DFT results

hcp scandium, -1.5% uniaxial strain along [0001] by GGA-PBEsol (remark: without LO-TO splitting) → highest zone-center phonon frequency 248 cm-1; vs observed: unstrained Sc (P63/mmc): highest zone-centre phonon = 230.5 cm⁻¹ (inelastic neutron scattering)
alpha-tin in Fd-3m, +1.5% biaxial strain in the (001) plane by GGA-PBE (remark: without LO-TO splitting) → highest zone-center phonon frequency 171 cm-1; vs observed: Sn (diamond cubic (alpha-Sn), Fd-3m): highest zone-centre phonon = 198 cm⁻¹ (film, 300 K, Raman spectroscopy)
defect chalcopyrite CdIn2Se4 in I-4 by PET-OMAD-S (machine-learned potential) (remark: without LO-TO splitting) → highest zone-center phonon frequency 214 cm-1
AlBP2 in P-4m2 by GGA-PBE (remark: without LO-TO splitting) → highest zone-center phonon frequency 656 cm-1
Ta2B in P-3m1 by r²SCAN (remark: without LO-TO splitting) → highest zone-center phonon frequency 646 cm-1
Tl2CdCl4 in I4/mmm by GGA-PBEsol (remark: without LO-TO splitting) → highest zone-center phonon frequency 265 cm-1
rock-salt HfC in Fm-3m, at 4 GPa by GGA-PBE (remark: without LO-TO splitting) → highest zone-center phonon frequency 441 cm-1
trigonal GaHSnSr in P3m1 by MACE-MPA-0 (machine-learned potential) (remark: without LO-TO splitting) → highest zone-center phonon frequency 1131 cm-1
cubic potassium hexachlorotungstate(IV) (K2WCl6) in Fm-3m by GGA-PBEsol (remark: without LO-TO splitting) → highest zone-center phonon frequency 357 cm-1
In2ScN3 in P-3m1 by PET-OMat-S (machine-learned potential) (remark: without LO-TO splitting) → highest zone-center phonon frequency 558 cm-1
tetragonal beryllium molybdate (BeMoO4) in I-4 by SevenNet-0 (machine-learned potential) (remark: without LO-TO splitting) → highest zone-center phonon frequency 979 cm-1
rhombohedral C2SiTi in R3m, +1% biaxial strain in the (0001) plane by PET-MAD-S 1.6+D3(BJ) (machine-learned potential) (remark: without LO-TO splitting) → highest zone-center phonon frequency 789 cm-1
marcasite-type ruthenium diarsenide in Pnnm, -2.25% biaxial strain in the (100) plane by GGA-PBEsol (remark: without LO-TO splitting) → highest zone-center phonon frequency 318 cm-1
trigonal ordered Mg0.5Zn0.5S0.5Se0.5 in P3m1, at 1.5 GPa by GGA-PBEsol (remark: without LO-TO splitting) → highest zone-center phonon frequency 360 cm-1
orthorhombic MoN2Ta in Pmm2 by PET-OMat-S (machine-learned potential) (remark: without LO-TO splitting) → highest zone-center phonon frequency 619 cm-1
Rb2PtC2 in P-3m1, on the lattice of Cs2PtC2 by GGA-PBEsol (remark: without LO-TO splitting) → highest zone-center phonon frequency 1761 cm-1; vs observed: unstrained Rb2PtC2 (P-3m1): highest zone-centre phonon = 1833 cm⁻¹ (powder, Raman)